Calculations on a two-dimensional structure of Sn3S5Se with PBE yield a unit-cell parameter a of 3.726 angstrom, a lattice parameter b of 19.32 angstrom, an average distance from each atom to its closest neighbor of 2.607 angstrom and an out-of-plane distance between the outermost atoms of 3.139 angstrom.
Calculations on LaB6 [Pm-3m, cubic] (at 4 GPa) with r²SCAN yield a unit-cell parameter a of 4.123 angstrom, a crystal density of 4.828 g cm⁻³, an average distance from each atom to its closest neighbor of 1.844 angstrom, a minimum first-shell distance around B of 1.646 angstrom, a maximum first-shell bond length around boron of 1.751 angstrom and a (V − V0)/V0 of -2.117 %. When LaB6 (CaB6 type (D21), Pm-3m) at ambient pressure is measured, a = 4.16 Å. When LaB6 (cubic, Pm-3m) at ambient pressure is measured, the density is 4.76 g/cm³ (298 K).
With PBEsol, we obtain for full-Heusler MnCo2Ge (at 8 GPa) a unit-cell parameter a of 5.591 angstrom, a crystal density of 9.326 g cm⁻³, an average distance from each atom to its closest neighbor of 2.421 angstrom and a ⟨d⟩ from the Mn site to its 8 NNs of 2.421 angstrom. When MnCo2Ge (Fm-3m) at ambient pressure is measured, a = 5.76 Å (polycrystal, 295 K, X-ray diffraction).
Calculations on cubic perovskite CaZrO3 (at 3 GPa) with r²SCAN yield a unit-cell parameter a of 4.088 angstrom, a crystal density of 4.357 g cm⁻³, an average distance from each atom to its closest neighbor of 2.214 angstrom, a minimum first-shell distance around Zr of 2.044 angstrom, a maximum first-shell bond length around zirconium of 2.044 angstrom and a (V − V0)/V0 of -1.702 %. When CaZrO3 (Pm-3m) at ambient pressure is measured, a = 4.02 Å (diffraction). When CaZrO3 (perovskite type, Pnma) at ambient pressure is measured, the density is 4.621 g/cm³ (X-ray cell volume).
With PBE, we obtain for a two-dimensional structure of C a unit-cell parameter a of 2.465 angstrom, an average distance from each atom to its closest neighbor of 1.423 angstrom and an out-of-plane distance between the outermost atoms of 0.000 angstrom.
Calculations on ScAlO3 [R3c, rhombohedral] with PBEsol yield a unit-cell parameter a of 5.070 angstrom, a lattice constant c of 13.14 angstrom, a crystal density of 4.085 g cm⁻³, an average distance from each atom to its closest neighbor of 1.913 angstrom, a minimum first-shell distance around O of 1.877 angstrom and a maximum first-shell bond length around oxygen of 2.195 angstrom. Experimentally, ScAlO3 (perovskite, Pnma) has a density of 4.28 g/cm³.
Calculations on ReWS2Se2 [P3m1, trigonal] (at 4.5 GPa) with PBE+D3(BJ) yield a unit-cell parameter a of 3.142 angstrom, a lattice constant c of 12.05 angstrom, a crystal density of 9.546 g cm⁻³, an average distance from each atom to its closest neighbor of 2.430 angstrom, a minimum first-shell distance around W of 2.392 angstrom and a maximum first-shell bond length around tungsten of 2.518 angstrom.
Calculations on PdSeS [Pca21] (-0.8% biaxial strain in the (001) plane) with rev-vdW-DF2 yield a unit-cell parameter a of 5.726 angstrom, a lattice parameter b of 5.631 angstrom, a lattice constant c of 7.592 angstrom, a crystal density of 5.901 g cm⁻³, an average distance from each atom to its closest neighbor of 2.297 angstrom and a minimum first-shell distance around Se of 2.274 angstrom.
Calculations on AuSbS2 [P3m1, trigonal] (at 0.5 GPa) with PBEsol yield a unit-cell parameter a of 4.446 angstrom, a lattice constant c of 5.826 angstrom, a crystal density of 6.373 g cm⁻³, an average distance from each atom to its closest neighbor of 2.434 angstrom, a minimum first-shell distance around S of 2.433 angstrom and a maximum first-shell bond length around sulfur of 2.626 angstrom.
With PBE, we obtain for NbMo3N4 [C2/m] (+1% biaxial strain in the (010) plane) a unit-cell parameter a of 12.62 angstrom, a lattice parameter b of 2.856 angstrom, a lattice constant c of 10.08 angstrom, a crystal density of 8.718 g cm⁻³, an average distance from each atom to its closest neighbor of 2.186 angstrom and a minimum first-shell distance around Mo of 2.177 angstrom.
Calculations on Ga3Al3NP5 [Cm, monoclinic] (+1% uniaxial strain along [010]) with PBE yield a unit-cell parameter a of 13.98 angstrom, a lattice parameter b of 3.825 angstrom, a lattice constant c of 8.976 angstrom, a crystal density of 3.304 g cm⁻³, an average distance from each atom to its closest neighbor of 2.236 angstrom and a minimum first-shell distance around Ga of 2.036 angstrom.
With PBE, we obtain for Co2Ni2GeSi3 [Pm, monoclinic] (+3% biaxial strain in the (001) plane) a unit-cell parameter a of 5.414 angstrom, a lattice parameter b of 3.309 angstrom, a lattice constant c of 5.688 angstrom, a crystal density of 6.391 g cm⁻³, an average distance from each atom to its closest neighbor of 2.308 angstrom and a minimum first-shell distance around Ni of 2.277 angstrom.
Calculations on Sn3PtS6Se2 [Cm, monoclinic] with r²SCAN+D3(BJ) yield a unit-cell parameter a of 24.16 angstrom, a lattice parameter b of 3.670 angstrom, a lattice constant c of 6.345 angstrom, a crystal density of 5.500 g cm⁻³, an average distance from each atom to its closest neighbor of 2.518 angstrom and a β (conventional cell) of 104.7 °.
Calculations on KBe2BO3F2 [R32] with PBEsol yield a unit-cell parameter a of 4.432 angstrom, a lattice constant c of 18.80 angstrom, a crystal density of 2.397 g cm⁻³, an average distance from each atom to its closest neighbor of 1.598 angstrom, a minimum first-shell distance around B of 1.374 angstrom and a maximum first-shell bond length around boron of 1.374 angstrom. When it is measured, a = 4.429 Å (R32 layered structure, 300 K, synchrotron powder XRD) and the density is 2.4 g/cm³ (single crystal).
Calculations on RbCdCrF6 [Imma, orthorhombic] with PBE+U yield a unit-cell parameter a of 7.655 angstrom, a lattice parameter b of 7.712 angstrom and a lattice constant c of 10.64 angstrom.
With PBEsol, we obtain for Li2IrO3 [C2/m] (+2% uniaxial strain along [001]) a unit-cell parameter a of 9.797 angstrom, a lattice parameter b of 5.960 angstrom, a lattice constant c of 5.359 angstrom, a crystal density of 5.483 g cm⁻³, an average distance from each atom to its closest neighbor of 1.873 angstrom and a minimum first-shell distance around O of 1.791 angstrom.
Calculations on BaTiGe [P4/nmm, tetragonal] (-0.8% biaxial strain in the (001) plane) with r²SCAN yield a unit-cell parameter a of 4.269 angstrom, a lattice constant c of 10.64 angstrom, a crystal density of 4.417 g cm⁻³, an average distance from each atom to its closest neighbor of 2.889 angstrom, a minimum first-shell distance around Ti of 2.613 angstrom and a maximum first-shell bond length around titanium of 2.613 angstrom.
Calculations on hexagonal GeSb4Te7 (-2% biaxial strain in the (0001) plane) with rev-vdW-DF2 yield a unit-cell parameter a of 4.224 angstrom, a lattice constant c of 24.12 angstrom, a crystal density of 6.472 g cm⁻³, an average distance from each atom to its closest neighbor of 3.012 angstrom, a minimum first-shell distance around Sb of 3.004 angstrom and a maximum first-shell bond length around antimony of 3.179 angstrom. As measured, unstrained GeSb4Te7 (hexagonal, P-3m1) has a = 4.21, c = 23.65 Å. As measured, unstrained GeSb4Te7 (trigonal, P-3m1) has a density of 6.503 g/cm³ (calculated from lattice parameters).
With PBE, we obtain for CrFeNi2 [Pmmm] (-1.6% biaxial strain in the (001) plane) a unit-cell parameter a of 2.473 angstrom, a lattice parameter b of 3.578 angstrom, a lattice constant c of 5.012 angstrom, a crystal density of 8.434 g cm⁻³, an average distance from each atom to its closest neighbor of 2.473 angstrom and a minimum first-shell distance around Ni of 2.473 angstrom.
With PBEsol, we obtain for Zn2BVAs4 [I-4, tetragonal] a unit-cell parameter a of 5.348 angstrom, a lattice constant c of 10.87 angstrom, a crystal density of 5.259 g cm⁻³ and an average distance from each atom to its closest neighbor of 2.206 angstrom.
With PBEsol, we obtain for Ba3Zr2Te7 [I4/mmm, tetragonal] a unit-cell parameter a of 5.552 angstrom, a lattice constant c of 28.03 angstrom, a crystal density of 5.718 g cm⁻³ and an average distance from each atom to its closest neighbor of 2.986 angstrom.
Calculations on TaW3S7Se [P3m1, trigonal] (-3% biaxial strain in the (0001) plane) with PBE+D3(BJ) yield a unit-cell parameter a of 3.109 angstrom, a lattice constant c of 24.54 angstrom, a crystal density of 8.372 g cm⁻³, an average distance from each atom to its closest neighbor of 2.414 angstrom, a minimum first-shell distance around W of 2.390 angstrom and a maximum first-shell bond length around tungsten of 2.517 angstrom.
Calculations on Mn4Ir7P6 [I4/mmm, tetragonal] with PBE yield a unit-cell parameter a of 7.865 angstrom and a lattice constant c of 7.888 angstrom.
With PBEsol, we obtain for CdHgSTe [P3m1, trigonal] (+1% biaxial strain in the (0001) plane) a unit-cell parameter a of 4.416 angstrom, a lattice constant c of 7.113 angstrom, a crystal density of 6.532 g cm⁻³, an average distance from each atom to its closest neighbor of 2.613 angstrom, a minimum first-shell distance around Te of 2.770 angstrom and a maximum first-shell bond length around tellurium of 2.811 angstrom.
With PBEsol, we obtain for ordered Sn0.5Si0.5O2 [C2221, orthorhombic] (+2% biaxial strain in the (001) plane) a unit-cell parameter a of 7.335 angstrom, a lattice parameter b of 7.358 angstrom, a lattice constant c of 7.423 angstrom, a crystal density of 3.495 g cm⁻³, an average distance from each atom to its closest neighbor of 1.692 angstrom and a minimum first-shell distance around O of 1.643 angstrom.
With PBE, we obtain for YInSi2O7 [C2, monoclinic] (-2% uniaxial strain along [001]) a unit-cell parameter a of 6.854 angstrom, a lattice parameter b of 8.956 angstrom, a lattice constant c of 4.668 angstrom, a crystal density of 4.402 g cm⁻³, an average distance from each atom to its closest neighbor of 1.744 angstrom and a minimum first-shell distance around In of 2.184 angstrom.
With PBEsol, we obtain for a two-dimensional structure of MoTe4Br (+2% uniaxial strain in its plane, at right angles to a shortest lattice vector) a unit-cell parameter a of 6.766 angstrom, a lattice parameter b of 16.02 angstrom, an average distance from each atom to its closest neighbor of 2.748 angstrom, an out-of-plane distance between the outermost atoms of 4.488 angstrom, a minimum first-shell distance around Te of 2.695 angstrom and a maximum first-shell bond length around tellurium of 2.926 angstrom.
Calculations on Zn3InGaO6 [R3m] (at 10 GPa) with PBE yield a unit-cell parameter a of 3.266 angstrom, a lattice constant c of 41.12 angstrom, a crystal density of 6.253 g cm⁻³, an average distance from each atom to its closest neighbor of 1.959 angstrom, a minimum first-shell distance around Ga of 1.886 angstrom and a maximum first-shell bond length around gallium of 1.972 angstrom.
With r²SCAN, we obtain for InCuO [P4322] (at 3 GPa) a unit-cell parameter a of 4.735 angstrom, a lattice constant c of 9.214 angstrom, a crystal density of 6.248 g cm⁻³, an average distance from each atom to its closest neighbor of 1.980 angstrom, a minimum first-shell distance around Cu of 1.819 angstrom and a maximum first-shell bond length around copper of 1.819 angstrom.
Calculations on Al8P2As3Sb3 [P3m1, trigonal] (+2.4% uniaxial strain along [0001]) with r²SCAN yield a unit-cell parameter a of 4.080 angstrom, a lattice constant c of 27.72 angstrom, a crystal density of 3.606 g cm⁻³, an average distance from each atom to its closest neighbor of 2.500 angstrom, a minimum first-shell distance around Al of 2.409 angstrom and a maximum first-shell bond length around aluminum of 2.710 angstrom.
With PBEsol, we obtain for SiSn [R3m] a unit-cell parameter a of 4.220 angstrom, a lattice constant c of 52.17 angstrom, a crystal density of 4.543 g cm⁻³ and an average distance from each atom to its closest neighbor of 2.526 angstrom.
With PBE, we obtain for LiAlTi2O6 [Pmm2, orthorhombic] a unit-cell parameter a of 3.217 angstrom, a lattice parameter b of 8.346 angstrom, a lattice constant c of 4.991 angstrom, a crystal density of 2.796 g cm⁻³, an average distance from each atom to its closest neighbor of 1.802 angstrom and a minimum first-shell distance around Ti of 1.683 angstrom.